{"formula": "Sr6IrN", "sg": "C2/m", "xc": "r2SCAN+rVV10", "ΔEf [eV/atom]": -0.28}
{"formula": "SrCr6Ge6", "sg": "Amm2", "xc": "r2SCAN", "ΔEf [eV/atom]": -0.10}
{"formula": "CrCoZn2", "sg": "P4mm", "xc": "r2SCAN", "ΔEf [eV/atom]": 0.06}
{"formula": "CaCu2In4", "sg": "Pnma", "xc": "r2SCAN", "ΔEf [eV/atom]": -0.26}
{"formula": "Pb2CuPuO8", "sg": "C2/m", "xc": "r2SCAN", "ΔEf [eV/atom]": -1.45}
{"formula": "SrPb2NpO6", "sg": "R3", "xc": "r2SCAN", "ΔEf [eV/atom]": -2.38}
{"formula": "HfIrAl2", "sg": "Cmcm", "xc": "r2SCAN", "ΔEf [eV/atom]": -0.84}
{"formula": "FeAt2", "sg": "Ibam", "xc": "r2SCAN+rVV10", "ΔEf [eV/atom]": -0.12}
{"formula": "Cs4Sr3Br10", "sg": "I4/mmm", "xc": "r2SCAN+rVV10", "ΔEf [eV/atom]": -2.23}
{"formula": "ThBeSn", "sg": "P63/mmc", "xc": "r2SCAN", "ΔEf [eV/atom]": -0.47}
{"formula": "Rh2SnAs", "sg": "P21/c", "xc": "r2SCAN", "ΔEf [eV/atom]": -0.58}
{"formula": "Pt4AuP", "sg": "C2/c", "xc": "r2SCAN", "ΔEf [eV/atom]": -0.18}
{"formula": "La2Pd8P", "sg": "Amm2", "xc": "r2SCAN", "ΔEf [eV/atom]": -0.81}
{"formula": "La2Bi4O9", "sg": "P-3c1", "xc": "r2SCAN", "ΔEf [eV/atom]": -2.03}
{"formula": "LuTiO3Cl", "sg": "C2/m", "xc": "r2SCAN", "ΔEf [eV/atom]": -3.37}
{"formula": "copper germanium selenide (Cu2GeSe3)", "sg": "P31m", "xc": "r2SCAN", "ΔEf [eV/atom]": -0.21, "observed": "Cu2GeSe3 (Cc): formation enthalpy -173.9 kJ/mol (powder, 298 K, EMF with a solid Cu+ electrolyte)"}